HSE06 hybrid DFT run on AlRbPH [#186], -3% biaxial strain in the (0001) plane finished: calculated bandgap energy = 2.76 eV
DFT-LDA run on Si2Te [#63], at 8 GPa finished: calculated bandgap energy = 0.00 eV
HSE06 hybrid DFT run on ZnMg3O4 [#25], at 8 GPa finished: calculated bandgap energy = 3.75 eV
v2-sregTM run on CoAlCa2O5 [#1] (remark: not the ground state) finished: calculated bandgap energy = 0.71 eV
rVV10 run on Mo3S4Se2 [#8], on the lattice of Hf3S4Se2 finished: calculated bandgap energy = 0.00 eV
QSGW run on MgCN2 [R-3m], -1% uniaxial strain along [0001] finished: calculated bandgap energy = 7.11 eV
HSEsol run on Al2CaB2O7 [#155], at 8 GPa finished: calculated bandgap energy = 6.64 eV
DFT (PBEsol) run on Sn4CuPd2 [#166], at 2 GPa finished: calculated bandgap energy = 0.00 eV
PBEsol+DMFT run on VNaOCl4 [#5] finished: calculated bandgap energy = 1.34 eV
HSE06 hybrid DFT run on VB3 [#166], on the lattice of WB3 finished: calculated bandgap energy = 0.00 eV
DD-RSH-CAM run on GaAlBaSe4 [#40], -3% uniaxial strain along [001] finished: calculated bandgap energy = 3.86 eV
HSE06 hybrid DFT run on KIF2 [P63/mmc], +3% biaxial strain in the (10-10) plane finished: calculated bandgap energy = 2.93 eV
DFT (PBEsol) run on OsRb2O2F4 [#12] finished: calculated bandgap energy = 1.19 eV
PBEsol+DMFT run on MgCo [#221] finished: calculated bandgap energy = 0.00 eV
HSE06 hybrid DFT run on WNb2Mo3 [Amm2] finished: calculated bandgap energy = 0.00 eV
GW (G₀W₀@r²SCAN) run on barium cyanamide [#166], -0.5% biaxial strain in the (0001) plane finished: calculated bandgap energy = 4.69 eV
rVV10 run on Sn2Ge2SSe3 [Pm] finished: calculated bandgap energy = 0.66 eV
BEEF-vdW run on Al3GaN4 [#160], +1% biaxial strain in the (0001) plane finished: calculated bandgap energy = 2.99 eV; vs lab value: Al0.75Ga0.25N (alloy, wurtzite, P63mc): band gap = 5.25 eV (film, 300 K, deep-UV photoluminescence)
SCAN+rVV10 run on NiGa2Se4 [P-42m] finished: calculated bandgap energy = 0.00 eV
WC run on ZnAgCaSi2 [#119], -1.5% biaxial strain in the (001) plane finished: calculated bandgap energy = 0.00 eV
HISS run on PbSiP2 [#122] finished: calculated bandgap energy = 0.31 eV
HSE06 hybrid DFT run on lithium metaborate [#122] finished: calculated bandgap energy = 9.21 eV; vs lab value: LiBO2 (P21/c): optical gap = 7.56 eV (vacuum-UV transmission cutoff)
HSE06 hybrid DFT run on CaO [P63/mmc], +0.75% biaxial strain in the (0001) plane finished: calculated bandgap energy = 4.78 eV; vs lab value: unstrained CaO (rocksalt, Fm-3m): band gap = 6.9 eV
HSE06 hybrid DFT run on CuAlSe2 [P42/m], +2.25% biaxial strain in the (001) plane, other dimensions held finished: calculated bandgap energy = 3.82 eV; vs lab value: unstrained CuAlSe2 (chalcopyrite, I-42d): band gap = 2.71 eV